Al$_3$Os$_5$Hf$_2$ [R-3m, No. 166], spin polarization neglected by DFT (r2SCAN) => volume 15.0 Å³ per atom
HfBa$_3$O$_5$ [C2, No. 5] by DFT (r2SCAN) => volume 17.9 Å³ per atom
Ba4CuN3 [C2/m] by DFT (r2SCAN) => volume 27.6 Å³ per atom
Co4BeSi8 [Cmmm] by DFT (r2SCAN) => volume 11.8 Å³ per atom
CoNiYO$_4$ [P2$_1$/m, No. 11] by r²SCAN+U => volume 11.2 Å³ per atom
MgSrO [P4/nmm, No. 129], spin polarization neglected by DFT (r2SCAN) => volume 24.9 Å³ per atom
Nb$_2$FeO$_7$ [P-1, No. 2] by r²SCAN+U+rVV10 => volume 11.5 Å³ per atom
HgRh$_2$Y [P4/mmm, No. 123] by r²SCAN+rVV10 => volume 17.5 Å³ per atom
MnCu$_5$O$_4$ [P4/mmm, No. 123] by r²SCAN+U => volume 12.9 Å³ per atom
NiHf$_4$B [Pc, No. 7] by DFT (r2SCAN) => volume 17.2 Å³ per atom
AlGaCo$_4$U$_4$ [P4/m, No. 83] by DFT (r2SCAN) => volume 17.1 Å³ per atom
Sc$_7$N [P6$_3$/mmc, No. 194] by DFT (r2SCAN) => volume 21.5 Å³ per atom
RuZrP$_2$ [Cmc2$_1$, No. 36] by r²SCAN+rVV10 => volume 15.8 Å³ per atom
Ga$_3$ZnMn$_4$ [C2, No. 5] by DFT (r2SCAN) => volume 14.5 Å³ per atom
ScSbSe$_2$ [R-3m, No. 166] by r²SCAN+rVV10 => volume 26.4 Å³ per atom
Ni$_2$Ba$_2$O$_5$ [I4$_1$/amd, No. 141] by DFT (r2SCAN) => volume 15.3 Å³ per atom
W$_3$S$_7$ [C2, No. 5] by r²SCAN+rVV10 => volume 19.6 Å³ per atom
SnNi$_3$Te$_4$ [R3m, No. 160] by r²SCAN+rVV10 => volume 21.6 Å³ per atom
SrBr2 [Pbca] by DFT (r2SCAN) => volume 34.0 Å³ per atom [expt.: SrBr2 (P4/n): volume 32.22 Å³/atom (diffraction)]
AuCu$_2$CoReGe [Cm, No. 8] by DFT (r2SCAN) => volume 13.8 Å³ per atom
KSrNi2Ti8N12 [C2/m] by DFT (r2SCAN) => volume 11.1 Å³ per atom
VBaC [P4mm, No. 99] by DFT (r2SCAN) => volume 26.8 Å³ per atom
Mo$_3$O$_5$ [C2/c, No. 15] by r²SCAN+U => volume 11.8 Å³ per atom
Fe$_2$TaAs$_3$ [P2$_1$/m, No. 11] by r²SCAN+rVV10 => volume 15.4 Å³ per atom
OsTlO$_3$ [P6$_3$/mmc, No. 194] by DFT (r2SCAN) => volume 14.0 Å³ per atom
MoTi$_3$N$_5$ [C2/m, No. 12] by DFT (r2SCAN) => volume 10.2 Å³ per atom
BiAgO$_2$ [P2$_1$/m, No. 11] by optB86b-vdW => volume 17.9 Å³ per atom
PdCuO$_2$ [Cmme, No. 67] by r²SCAN+U => volume 11.6 Å³ per atom
AlPO$_4$ (aluminium orthophosphate) [C2/m, No. 12] by DFT (r2SCAN) => volume 14.7 Å³ per atom [expt.: AlPO4 (P3221): volume 12.88 Å³/atom (298 K, diffraction)]
Ir$_2$CoNiO$_6$ [Pmn2$_1$, No. 31] by r²SCAN+U => volume 10.4 Å³ per atom
MoAl$_6$O$_{12}$ [R-3, No. 148] by hybrid DFT (HSE06) => volume 8.8 Å³ per atom
Zn$_2$Y$_2$O$_5$ [Pnma, No. 62] by DFT (r2SCAN) => volume 13.2 Å³ per atom